First-principles data

LDA+U run on CoNb2O6 (C2/m) (remark: doubtful) finished: hole conductivity effective mass (directional harmonic mean) = 3.290 m_0
BEEF-vdW run on Pb7STe6 (C2/m) finished: calculated electronic band gap = 0.8 eV
GGA-PBEsol run on Al1 Bi1 Pd6 (Amm2) finished: atomic volume = 16 A^3/atom
r²SCAN+D3(BJ) run on C5H12Cl2N4OZn (P-1) (remark: doubtful: two programs disagree under rVV10) finished: a = 7.473 Å [observed: a = 7.878, b = 7.895, c = 9.16 Å (single crystal, 100 K, single-crystal X-ray diffraction, on the paper's own axes)]
HSE run on Al5 As5 Ga1 Sb1 (Pmm2), under +1.5% shear between [100] and [010] finished: mean nearest-neighbor separation = 2.481 Å, distance from aluminum to the closest atom in its first coordination shell = 2.468 Å, maximum distance from Al to its first-shell neighbors = 2.611 Å
rev-vdW-DF2 run on Mo4 S1 Se3 Te4 (Cm), under 6 GPa pressure finished: atomic volume = 21 A^3/atom
vdW-DF-cx run on Ac1 As2 Li3 (P-3m1) finished: calculated electronic band gap = 0.6 eV
GGA-PBEsol run on Al5 Cu1 Ni2 (Imm2), keeping the Ni2AgAl5 lattice finished: electronic density of states near the Fermi level (within about 0.2 eV) = 0.435 states/eV per atom
GGA-PBEsol run on Al5 As4 Bi1 (I-4) finished: hole conductivity effective mass (directional harmonic mean) = 0.205 m_0, Voigt–Reuss–Hill shear modulus = 35.34 GPa, VRH-averaged elastic modulus E = 89.81 GPa, elastic stiffness coefficient c11 = 105.0 GPa, elastic stiffness coefficient c12 = 41.38 GPa
GGA-PBEsol run on Mn2 O6 Ti1 Zn1 (R3) finished: Voigt–Reuss–Hill shear modulus = 64.38 GPa, VRH-averaged elastic modulus E = 172.2 GPa, elastic stiffness coefficient c11 = 308.8 GPa, elastic stiffness coefficient c12 = 140.6 GPa, elastic stiffness coefficient c13 = 113.8 GPa, elastic stiffness coefficient c33 = 246.8 GPa
GGA-PBEsol run on Br4 Ca1 K2 (I4/mmm) finished: m_e* = 0.38 m_0
MACE-MPA-0 (machine-learned potential) run on Al3 Gd3 Ge2 Ni1 (P-62m) finished: atomic volume = 20 A^3/atom
r²SCAN run on Fe3 Ir2 Ni5 (P3m1), +3% uniaxial deformation along [0001], cell otherwise fixed finished: electronic density of states near the Fermi level (within about 0.2 eV) = 1.081 states/eV per atom, spin polarisation of the electronic states near the Fermi level = -52.60 %, maximum local spin moment = 2.903 μ_B
HSE run on Mg1 O5 V2 (Cmcm), +1.2% uniaxial strain parallel to [001] finished: net spin moment = 0.2 μB per atom
HSE run on Au1 P1 Sr2 (R3m) finished: B_0 = 30 GPa
GGA-PBEsol run on Al4 Au1 Ni1 Sr2 (Amm2), (001) in-plane biaxial strain of -3% (remark: doubtful) finished: energy relative to the unstrained structure = 19.16 meV atom⁻¹
PBEsol+U run on LiFeSn2O6 (R3), spins parallel finished: maximum local spin moment = 4.354 μ_B
MACE-MPA-0 (machine-learned potential) run on BaZnC2O6 (R-3m) finished: elastic stiffness coefficient c44 = 12.60 GPa, ν_VRH = 0.348, speed of sound (longitudinal, polycrystalline) = 5.101 km/s, isotropic aggregate V_S = 2.464 km/s, θ_D from elastic constants = 351.0 K
r²SCAN run on RbUO3Cl (P21/m), +2% uniaxial strain along [100] finished: energy relative to the unstrained structure = 1.073 meV atom⁻¹, applied uniaxial stress (σ > 0 for tension) = 0.803 GPa
r²SCAN run on K2TaCl6 (Fm-3m), +1% biaxial strain in the (110) plane finished: density ρ = 3.216 g/cc, mean nearest-neighbor separation = 2.640 Å, distance from potassium to the closest atom in its first coordination shell = 3.468 Å, maximum distance from K to its first-shell neighbors = 3.525 Å, out-of-plane strain ε_⊥ for the (110) orientation = -0.657 % [observed: unstrained K2TaCl6 (phase not stated): density 3.017 g/cm³]
GGA-PBEsol run on HfTi2Cr2N5 (R3m), +2.4% biaxial strain in the (0001) plane finished: net spin moment = 0.5 μB per atom
r²SCAN+rVV10 run on TaMoCo5Rh (P4/mmm) (remark: doubtful: a missing or small moment may come from starting with too little spin, or none) finished: electronic density of states near the Fermi level (within about 0.2 eV) = 0.800 states/eV per atom
PET-OMat-S (machine-learned potential) run on Zr5Rh4Co (P4/mmm) finished: B_0 = 155 GPa
HLE17 run on indium triiodide, nanosheet finished: ionization energy = 7.9 eV
WC run on LaO2 (C2/m) finished: formation energy per atom = -3.1 eV per atom
MACE-MPA-0 (machine-learned potential) run on MgLaIrGe2 (F222), F222 order finished: Voigt–Reuss–Hill shear modulus = 47.50 GPa, VRH-averaged elastic modulus E = 121.1 GPa, maximum zone-centre vibrational frequency of the computational cell = 317.4 cm^-1, total-energy difference E − E(ordered I-4m2) = -1.207 meV atom⁻¹, ν_VRH = 0.275, speed of sound (longitudinal, polycrystalline) = 4.295 km/s
GGA-PBEsol run on Ag7 Au3 (C2/m) finished: frequency of the lowest Γ-point optical mode (negative values denote imaginary frequencies) = 57.13 cm^-1
GGA-PBEsol run on Ni1 Si1 V1 (P6_3/mmc) finished: isotropic aggregate V_S = 3.846 km/s, θ_D from elastic constants = 563.8 K
HSE run on Ge1 Si7 Sn6 (Imm2), under 2 GPa pressure finished: calculated electronic band gap = 0.3 eV
AM05 run on bismuth tungsten oxide (Aea2), (100) in-plane biaxial strain of +1% finished: calculated electronic band gap = 2.5 eV
SevenNet-0 (machine-learned potential) run on Ga1 Pu1 (I4/mmm), +2.25% uniaxial strain parallel to [110] (remark: doubtful) finished: energy relative to the unstrained structure = 3.066 meV atom⁻¹, applied uniaxial stress (σ > 0 for tension) = 1.866 GPa
r²SCAN-L run on Nb3Ag (Pm-3n) finished: electronic density of states near the Fermi level (within about 0.2 eV) = 1.481 states/eV per atom